According to r²SCAN, BaAl3 [P-1] (spin polarization neglected) has a calculated electronic band gap of 0.00 eV. Experimentally, ZnAl2Se4 (I-4) has a band gap of 3.52 eV (13 K, optical energy gap). At the HSE06 level, zinc aluminum selenide [I-4] shows a calculated electronic band gap of 3.30 eV. According to DD-r2SCANH, Ca3O2(OH)2 [R-3m] has a calculated electronic band gap of 7.54 eV. According to PBE, AlB2-type zirconium diboride has a calculated electronic band gap of 0.00 eV. At the r²SCAN level, Y5Ni2Sb [I4/mcm] shows a calculated electronic band gap of 0.00 eV. According to r2SCAN+rVV10, HgTeO2F4 [P-1] has a calculated electronic band gap of 2.71 eV. When ThOTe (P4/nmm) is measured, the optical gap is 1.45 eV (at an unstated temperature, by optical absorption, on a single crystal). At the r²SCAN level, thorium oxytelluride [P4/nmm] shows a calculated electronic band gap of 1.10 eV. At the r2SCAN+rVV10 level, BaMgSi [P4/nmm] shows a calculated electronic band gap of 0.00 eV. According to HSE06, AuAlI4 [I-4] has a calculated electronic band gap of 3.42 eV. According to HSE06, thallium oxychloride [Pmmn] has a calculated electronic band gap of 1.86 eV. At the PBE level, ThUAl4 [F-43m] shows a calculated electronic band gap of 0.00 eV. At the r²SCAN level, LaCuGe [P6_3/mmc] shows a calculated electronic band gap of 0.00 eV. According to r²SCAN, Hf3Nb2B6 [Cmmm] has a calculated electronic band gap of 0.00 eV. According to HSE06, Rb2GeTeO6 [R3] has a calculated electronic band gap of 4.58 eV. According to DD-RSH-CAM, Na2MgCl4 [Pbam] has a calculated electronic band gap of 8.65 eV. According to HSE06, Be3Te2I2 [P-4m2] has a calculated electronic band gap of 3.25 eV.